When M'-type YTaO4 (relaxed from the Pc structure) is calculated with PBEsol, the crystal density is 7.660 g/cm^3, the mean distance to the closest neighbouring atom is 1.977 angstrom, the a-axis length is 5.100 angstrom, the b-axis length is 5.412 angstrom, the lattice constant c is 5.281 angstrom and the conventional unit-cell parameter β is 96.72 deg. Experiment gives YTaO4 (P2/c) a = 5.11, c = 5.292 Å (XRD, on the paper's own axes). Experiment gives YTaO4 (M' monoclinic, P2/c) a density of 7.55 g/cm³ (lightly doped phosphor).